DFT (PBEsol) predicts that Mn4PdPt (Amm2) (remark: doubtful) has a density of states within about 0.2 eV of the Fermi level of 1.055 states/eV per atom, a spin polarisation near the Fermi level of 13.46 % and a largest spin moment on one atom of 2.435 μB.
DFT (PBEsol) predicts that Hf3B2N (P-3m1) (+2.4% uniaxial strain along [0001], other dimensions held) has a density of states within about 0.2 eV of the Fermi level of 0.291 states/eV per atom, an energy relative to the unstrained cell of 8.064 meV/atom and a uniaxial stress, positive in tension of 8.063 GPa.
r2SCAN meta-GGA predicts that Pt2ZnGe2 (P-3m1) (under 6 GPa) has a volume of 16.1 Å³/atom.
Measurements on unstrained CsPbBr3 (Pnma) find a hole mass of 0.24 m_e (single crystal, angle-resolved photoelectron spectroscopy). r²SCAN+rVV10 predicts that orthorhombic cesium lead bromide (-0.5% (010) biaxial strain) has a hole mass (harmonic mean over directions) of 1.515 m_e.
DFT (PBEsol) gives VAu3 (I4/mmm) (remark: not the ground state) an elastic constant C12 of 142.7 GPa, an elastic constant C13 of 149.8 GPa, an elastic constant C33 of 196.9 GPa, an elastic constant C44 of 73.86 GPa, a largest spin moment on one atom of 2.015 μB and a Poisson's ratio (Hill average) of 0.374.
r2SCAN meta-GGA predicts that Ba2UMgS6 (Fm-3m) has a volume of 25.5 Å³/atom.
WC predicts that CrFe3 (P4/mmm) has a density of states within about 0.2 eV of the Fermi level of 1.041 states/eV per atom, a mean Fermi velocity of 2.139 10⁵ m/s, a spin polarisation near the Fermi level of 35.82 %, a largest spin moment on one atom of 2.433 μB and an energy relative to the R-3m structure of -1.59 meV/atom.
DFT (PBEsol) predicts that indium antimonate (Cmmm) has an energy of formation of -1.60 eV/atom.
DFT (PBEsol) gives Au3RuF7 (Imm2) an energy of formation of -0.94 eV/atom.
HSE06 hybrid DFT gives SrMg2Sb2O8 (P-3) a volume of 17.4 Å³/atom.
DFT (PBEsol) predicts that InHBr2 (I4/mcm) has an energy of formation of -0.55 eV/atom.
r2SCAN meta-GGA gives Mg2GaAl2 (P2/m) a density of states within about 0.2 eV of the Fermi level of 0.343 states/eV per atom.
r2SCAN meta-GGA gives NbW3Mo (Fmm2) a density of states within about 0.2 eV of the Fermi level of 0.413 states/eV per atom.
r2SCAN meta-GGA predicts that MnZr3O (Cmcm) has a bulk modulus of 163 GPa.
DFT (PBEsol) gives WCo2Pt (I-4m2) (ferromagnetic (001) sheets with alternating magnetization) a net moment of 0.33 μB/atom.
PET-MAD-S 1.6 (machine-learned potential) gives Ag2TiN2 (P-3m1) an elastic constant C44 of 33.76 GPa, a Poisson's ratio (Hill average) of 0.335, a longitudinal speed of sound in a polycrystal of 5.331 km/s, a transverse speed of sound in a polycrystal of 2.655 km/s and an elastic Debye temperature of 384.3 K.
vdW-DF3-opt2 gives L12 TiPt3 (Pm-3m) (-3% [110] uniaxial strain) a mean Fermi velocity of 2.468 10⁵ m/s.
DFT (PBEsol) gives LaRuAl (C2/m) (remark: without LO-TO splitting) a top optical phonon of 325 cm-1.
rev-vdW-DF2 gives PbZrO3 (Pbam) (+3% biaxial strain in the (001) plane) a mean electron mass of 0.37 m_e.
MACE-MPA-0 (machine-learned potential) predicts that YCo2NiGa4 (R-3m) (-0.5% uniaxial strain along [0001]) has a volume of 15.2 Å³/atom.
DFT (PBEsol) predicts that SrGaSiH (P3m1) (-2.4% (10-10) biaxial strain) has a calculated band gap of 0.15 eV.
DFT (PBEsol) gives delafossite PdCoO2 (R-3m) (+1% [0001] uniaxial strain) a density of states within about 0.2 eV of the Fermi level of 0.180 states/eV per atom, a mean Fermi velocity of 4.808 10⁵ m/s, an energy relative to the unstrained cell of 1.390 meV/atom and a uniaxial stress, positive in tension of 4.663 GPa.
TASK predicts that pseudowollastonite-type strontium metasilicate (-1.5% (010) biaxial strain) has a calculated band gap of 7.45 eV.
DFT (PBEsol) gives Rb2K2HgP2 (R-3m) (remark: without LO-TO splitting) a top optical phonon of 326 cm-1.
PET-MAD-S 1.6+D3(BJ) (machine-learned potential) predicts that HgZnSSe (R3m) (+3% (0001) biaxial strain) (remark: without LO-TO splitting) has a top optical phonon of 266 cm-1.
r2SCAN meta-GGA gives LiNi2 (Imma) a density of 6.476 g/cm³, a mean distance to the nearest neighbour of 2.302 Å, a lattice constant a of 3.956 Å, a lattice constant b of 4.751 Å, a lattice constant c of 6.783 Å and a mean distance from the Li site to its 12 nearest neighbours of 2.519 Å.
r2SCAN meta-GGA predicts that AuAlO2 (Pna21) (on the lattice of AgAlO2) has a hole mass (harmonic mean over directions) of 2.518 m_e.
DFT (PBEsol) predicts that ScRhH6 (R-3m) (keeping the YRhH6 lattice) has an elastic constant C11 of 114.9 GPa, an elastic constant C12 of 26.48 GPa, an elastic constant C13 of 28.26 GPa, an elastic constant C33 of 114.4 GPa and an elastic constant C44 of -1.84 GPa.
DFT (PBEsol) gives Cs2InH5 (P4/mmm) a mean electron mass of 0.39 m_e.
PET-MAD-S 1.6 (machine-learned potential) gives Ti2NbB4 (Immm) a volume of 10.0 Å³/atom.
DFT (PBEsol) gives Mo4AuGeC2 (P-6m2) (-2.4% [11-20] uniaxial strain) a volume of 13.2 Å³/atom.
DFT (PBEsol) predicts that an isolated sheet of NbSnSe4 has a calculated band gap of 0.00 eV.